{"compound": "ordered W0.5Mo0.5Se2", "space_group": "P-6m2", "system": "+1.5% (0001) biaxial strain", "method": "PBE+D3(BJ)", "lowest zone-center optical phonon frequency (negative if imaginary) [1/cm]": 27.82}
{"compound": "W2Sn2S3Se5", "space_group": "P3m1", "method": "PBE+D3(BJ)", "D(E) averaged from about 0.4 eV below to about 0.4 eV above EF [states/eV per atom]": 0.284}
{"compound": "ordered Si1.5Ge0.5C", "space_group": "P3m1", "system": "at 2 GPa", "method": "rev-vdW-DF2", "a-axis lattice constant [Å]": 3.019, "unit-cell edge length c [Å]": 20.55, "crystal density [g/cm³]": 3.705, "avg. NN distance rNN [Å]": 1.974, "minimum first-shell coordination distance d_min of C [Å]": 1.853, "maximum distance from C to its first-shell neighbors [Å]": 1.911}
{"compound": "Ba2Au3Sb3O8", "space_group": "R32", "system": "at 2.5 GPa", "method": "PW91", "D(E) averaged from about 0.4 eV below to about 0.4 eV above EF [states/eV per atom]": 0.364}
{"compound": "alpha-copper indium selenide", "system": "+1.5% shear deformation between [100] and [001]", "method": "LDA", "calculated bandgap energy [eV]": 0.00, "experiment": "unstrained CuInSe2 (chalcopyrite, I-42d): band gap 1.01 eV (quoted experimental gap-composition relation)"}
{"compound": "SnGeSi2O8", "space_group": "P3", "method": "HSE06@PBE", "calculated direct band gap [eV]": 5.413}
{"compound": "Cd4Ca4As3PCl4", "space_group": "P-6m2", "system": "(0001) biaxial strain, ε∥ = +1%, ε⊥ = 0", "method": "LDA", "calculated bandgap energy [eV]": 0.00}
{"compound": "Fe3C2", "space_group": "I4/mmm", "system": "+1% (001) biaxial strain", "method": "MACE-MPA-0 (machine-learned potential)", "atomic volume [Å³ per atom]": 9.2}
{"compound": "SnGeSi", "space_group": "Cm", "method": "PBE", "a-axis lattice constant [Å]": 13.89, "lattice parameter b [Å]": 4.204, "unit-cell edge length c [Å]": 5.973, "crystal density [g/cm³]": 4.617, "avg. NN distance rNN [Å]": 2.499, "∠(a, c) of the conventional cell [deg]": 115.1}
{"compound": "rock-salt MgSe", "space_group": "Fm-3m", "system": "+1.2% biaxial strain in the (111) plane", "method": "HSE06@PBE", "calculated direct band gap [eV]": 3.354, "experiment": "unstrained MgSe (zinc blende, F-43m): band gap 4.05 eV (300 K)"}
{"compound": "calcium titanium oxide", "space_group": "P4mm", "method": "r²SCAN+rVV10+SOC", "atomic volume [Å³ per atom]": 11.6, "experiment": "CaTiO3 (Pnma): volume 11.17 Å³/atom (298 K, diffraction)"}
{"compound": "Sr2RuNbO6", "space_group": "P4/mmm", "method": "PW91", "remark": "doubtful", "spin polarization near the Fermi level [%]": -47.25}
{"compound": "GeHf2N4", "space_group": "Pm", "method": "PBE", "remark": "doubtful", "electron effective mass m* [mₑ]": 0.41}
{"compound": "In6NP5", "space_group": "C222", "method": "GFN1-xTB (tight binding)", "Debye temperature (elastic) [K]": 264.1}
{"compound": "InGaAl2O6", "space_group": "R3", "system": "-2.4% (10-10) biaxial strain", "method": "LDA", "E_strain [meV atom⁻¹]": 14.01, "mean in-plane stress (negative in compression) [GPa]": -9.990}
{"compound": "CrVS4", "space_group": "Imma", "system": "at 2 GPa", "method": "PBE", "D(E) averaged from about 0.4 eV below to about 0.4 eV above EF [states/eV per atom]": 0.613, "spin polarization near the Fermi level [%]": 16.31, "highest spin magnetic moment among all atomic sites [μB]": 2.135}
{"compound": "ordered Ge0.75Si0.25", "space_group": "P2/m", "method": "PBE", "atomic volume [Å³ per atom]": 22.9}
{"compound": "CdI2-type magnesium diiodide", "space_group": "P-3m1", "system": "-0.8% (0001) biaxial strain", "method": "optB88-vdW", "remark": "without LO-TO splitting", "ω_max(Γ) [1/cm]": 268}
{"compound": "zirconium nickel stannide", "space_group": "P-62m", "method": "PBE", "formation energy from the elements [eV/atom]": -0.53}
{"compound": "Sc2Mn2N3Cl3", "space_group": "P-6m2", "method": "HSE06", "highest spin magnetic moment among all atomic sites [μB]": 3.898}
{"compound": "TaReS2Te2", "space_group": "P-6m2", "method": "PBE", "D(E) averaged from about 0.2 eV below to about 0.2 eV above EF [states/eV per atom]": 0.580}
{"compound": "Sr4TiV3O12", "space_group": "C2/m", "method": "PBE+U", "a-axis lattice constant [Å]": 5.557, "lattice parameter b [Å]": 5.519, "unit-cell edge length c [Å]": 15.73, "∠(a, c) of the conventional cell [deg]": 90.20}
{"compound": "WTiC", "space_group": "Pna21", "method": "r2SCAN", "atomic volume [Å³ per atom]": 12.5}
{"compound": "AgCd2FeO4", "space_group": "P2/m", "method": "PBE", "magnetic moment [μ_B/atom]": 0.57}
{"compound": "CdCoF4", "space_group": "P4/mmm", "method": "MACE-MPA-0 (machine-learned potential)", "atomic volume [Å³ per atom]": 12.3}
{"compound": "InNa7O4", "space_group": "Cmmm", "method": "MACE-MPA-0 (machine-learned potential)", "bulk modulus [GPa]": 38}
{"compound": "Ni", "space_group": "Fm-3m", "method": "r2SCAN", "atomic volume [Å³ per atom]": 10.5, "experiment": "volume 10.94 Å³/atom (diffraction)"}
{"compound": "SrAl2SnO6", "space_group": "R32", "method": "optB88-vdW", "atomic volume [Å³ per atom]": 10.8}
{"compound": "ordered Mg0.25Zn0.75O", "space_group": "P3m1", "method": "r2SCAN", "formation energy from the elements [eV/atom]": -1.94}
{"compound": "AuCuO4", "space_group": "Amm2", "method": "PBEsol", "crystal density [g/cm³]": 8.217, "avg. NN distance rNN [Å]": 1.940, "a-axis lattice constant [Å]": 4.467, "lattice parameter b [Å]": 2.946, "unit-cell edge length c [Å]": 9.966, "mean bond length between the Au site and its 6 nearest neighbours [Å]": 2.100}
{"compound": "Cu5Pt3", "space_group": "P-6m2", "method": "EAM (force field)", "bulk modulus [GPa]": 173}
{"compound": "divanadium pentasulfide", "space_group": "Cmmm", "system": "at 1.5 GPa", "method": "PBE", "a-axis lattice constant [Å]": 4.589, "lattice parameter b [Å]": 14.63, "unit-cell edge length c [Å]": 4.490, "crystal density [g/cm³]": 2.889, "avg. NN distance rNN [Å]": 2.254, "shortest V–X distance (X any atom) [Å]": 2.196, "experiment": "V2S5 (phase not stated) at ambient pressure: density 3 g/cm³ (288 to 298 K)"}